DFT results

compound, symmetry, case, theory, result, observed
TiSi, Fm-3m, -, LDA, compression modulus 130 GPa, -
MgO, -, atomically thin sheet, GGA-PBEsol, electron affinity (EA) 2.0 eV, -
Li2Fe3TeO8, P63mc, -, GGA-PBE, cell volume per atom 11 Å³/atom, -
ZrSe2, -, atomically thin sheet, GGA-PBE, calculated energy gap 0.6 eV, -
rock-salt SrSe, Fm-3m, at 1 GPa, rSCAN, calculated E_g^dir 3.198 eV, "SrSe (NaCl structure, Fm-3m) at ambient pressure: smallest direct gap 4.47 eV (2 K, at X)"
CdZn4Se5, I-4m2, "biaxially strained by +2.4% in the (001) plane, cell otherwise fixed", LDA, calculated energy gap 0.8 eV, "Cd0.2Zn0.8Se (alloy, zincblende, F-43m): band gap 2.37 eV (film, 300 K, spectroscopic ellipsometry)"
GeSi2O6, C222, +1.5% (001) biaxial strain, GGA-PBE, strain energy E_s 2.326 meV atom⁻¹; mean in-plane stress σ_∥ (positive = tensile) 1.763 GPa, -
Ir2Pd, I4/mmm, -3% uniaxial strain along [001], PET-MAD-S 1.6 (machine-learned potential), softest optical mode frequency at q = 0 (negative if unstable) 127.5 1/cm, -